DFT results

Task: estimate the r2SCAN result for CaHgSn (P63mc).
Answer: volume 26.3 Å³/atom

Task: estimate the r2SCAN+U result for Cr2OsO6 (P42/mnm).
Answer: density 7.12 g/cm³ and states at Fermi level 0.362 per eV per atom

Q: What does vdW-DF3-opt2 give for CuSeS (P2₁3)?
A: The formation energy is -0.14 eV/atom.

Q: What does r2SCAN+rVV10 give for Tl2CdSnTe4 (I-42m)?
A: The bulk modulus is 27 GPa.

Task: estimate the r2SCAN+U result for MgFe₂TeCl₄ (C2).
Answer: largest atomic moment 3.46 μB, magnetisation 0.00 T and lead of parallel spins over the best other order -104 meV per magnetic atom

Task: estimate the PBE result for PrPdPtB (P3212).
Answer: volume 17.6 Å³/atom

Task: estimate the HSEsol result for GaAlSb2 (P-4m2).
Answer: volume 28.4 Å³/atom

Q: What does PBE give for RbPO₃ (P2₁)?
A: The formation energy is -2.24 eV/atom.
Measurements on RbPO3 (P21/c) find a formation enthalpy of -1237 kJ/mol, or -2.565 eV/atom (298.15 K, National Bureau of Standards evaluation of decomposition pressures).

Task: estimate the r2SCAN result for β-GaS (P6₃/mmc).
Answer: electronic permittivity by r2SCAN 5.86
When it is measured, the electronic permittivity is 5.3 (hexagonal, along c).

Task: estimate the a fit to the RPA's screening (on r2SCAN's bands) result for SrAgAs (P6₃/mmc).
Answer: inverse range of the screening 1.23 Å⁻¹

Q: What does PBE give for Nb₃CoB₄ (Immm)?
A: The formation energy is -0.50 eV/atom.

Task: estimate the r2SCAN+rVV10 result for Gd₄N₂Se₂S (C2/m).
Answer: largest atomic moment 6.84 μB, magnetisation 0.00 T and lead of parallel spins over the best other order -5 meV per magnetic atom

Q: What does r2SCAN give for rhombohedral Cr₂Se₃?
A: The magnetic moment is 1.20 μB/atom.

Q: What does r2SCAN+rVV10 give for spinel CdIn₂S₄?
A: The shear modulus is 24 GPa and the Young's modulus is 65.2 GPa.

Task: estimate the PBE result for AuBO2 (R32).
Answer: formation energy -1.35 eV/atom

Task: estimate the r2SCAN+rVV10 result for RbTlBr₃ (P2₁/c).
Answer: formation energy -1.25 eV/atom

Q: What does r2SCAN give for NaAg₃Bi₂O₆ (P6̄c2)?
A: The density is 7.14 g/cm³, the energy above competing phases is -6 meV/atom and the cohesive energy is 3.48 eV/atom.

Task: estimate the HSE06 result for Ba₂LaTaO₆ (P2₁).
Answer: formation energy -3.12 eV/atom

Q: What does r2SCAN give for PbHfF₆ (R3̄m)?
A: The formation energy is -3.46 eV/atom.

Task: estimate the r2SCAN+rVV10 result for Fr₂MgI₄ (I4/mmm).
Answer: density 5.02 g/cm³ and energy above competing phases 31 meV/atom

Q: What does PBEsol+DMFT at 600 K, paramagnetic give for MnHfO₃ (R3̄) (double counting: following, kelvin: 600)?
A: The gap of the paramagnet by DMFT is 4.7 eV, the paramagnet's largest lasting local moment along one axis by DMFT is 4.8 μB and the largest instantaneous local moment along one axis by DMFT is 4.87 μB.

Q: What does r2SCAN give for SrPt₂Al₂ (P4/nmm)?
A: The formation energy is -1.06 eV/atom.

Q: What does r2SCAN+rVV10 give for Cs2MnBr4 (Pnma)?
A: The magnetic moment is 0.00 μB/atom.

Task: estimate the PBE result for Sc₂OS (P6₃/mmc).
Answer: magnetic moment 0.00 μB/atom

Task: estimate the r2SCAN+rVV10 result for sulvanite Cu3VS4 (P-43m).
Answer: magnetic moment 0.00 μB/atom

Q: What does r2SCAN give for Ba₃Pb₃V₄O₁₆ (P1)?
A: The magnetic moment is 0.00 μB/atom.

Q: What does PBEsol give for NiCu3N (Pm-3m)?
A: The formation energy is 0.30 eV/atom.

Task: estimate the r2SCAN result for GdNi₄As₂ (P4₂/mnm).
Answer: density 9.17 g/cm³, energy above competing phases 11 meV/atom, cohesive energy 4.68 eV/atom and states at Fermi level 0.73 per eV per atom

Q: What does r2SCAN give for Li₇Nd₂Te₆ (R3m)?
A: The volume is 27.1 Å³/atom.

Q: What does r2SCAN give for Na₅Mg₃Mn₂Se₁₀ (C2/m)?
A: The density is 4.13 g/cm³, the energy above competing phases is 30 meV/atom, the cohesive energy is 3.23 eV/atom and the states at Fermi level is 0.29 per eV per atom.

Q: What does r2SCAN+D4 give for BiTeBr (P2₁/m)?
A: The magnetic moment is 0.00 μB/atom.

Q: What does r2SCAN+rVV10 give for Mg₃Si₄O₁₀(OH)₂ (P1̄)?
A: The volume is 10.6 Å³/atom.
In the lab, Mg3Si4O10(OH)2 (P-1) shows a volume of 10.12 Å³/atom (diffraction).